Crystal	Space group	Case	experiment	Method	Result
α-BaZn2As2(010) surface	No. 62	-	-	r²SCAN	E_surf 0.66 J m⁻²
rhombohedral Zn2P2S6(0001) surface	No. 148	-	-	r²SCAN+rVV10	E_vac − E_CBM (semilocal DFT) 3.82 eV; IE (semilocal DFT) 6.36 eV
orthorhombic Bi2TiO5	No. 36	-	-	DD-r²SCANH with spin-orbit coupling	calculated VBM–CBM gap 4.25 eV
monoclinic Ba3GeCl2	No. 12	-	-	r²SCAN+rVV10	density ρ 4.27 g/cm^3; formation energy with respect to competing phases 31 meV/atom; E_coh 4.04 eV per atom
LaGdO2	I41/amd	-	-	r²SCAN	density ρ 8.63 g/cm^3; E_coh 6.39 eV per atom; DOS at the Fermi level 0.454 per eV per atom
Pd6AuZn	Fm-3m	-	-	GGA-PBEsol	bulk elastic modulus 193 GPa
cubic Ag3TaS4	No. 215	-	-	HSE	calculated VBM–CBM gap 2.75 eV
cubic Y4CO3	No. 221	-	-	r²SCAN	modulus of elasticity in shear 108 GPa; Young's modulus of elasticity 263 GPa
L12 NbRh3	-	-	-	r²SCAN	bulk elastic modulus 274 GPa
tetragonal SrRuP	No. 129	-	-	r²SCAN+rVV10	atomic volume 24.0 A^3/atom
wurtzstannite Cu2CdGeS4	-	-	band gap = 2.05 eV (orthorhombic wurtzite-like, quoted from earlier experiment)	r²SCAN	calculated VBM–CBM gap 0.81 eV
AgHg2InTe4	I-4	(101) surface	-	r²SCAN+rVV10	E_surf 0.39 J m⁻²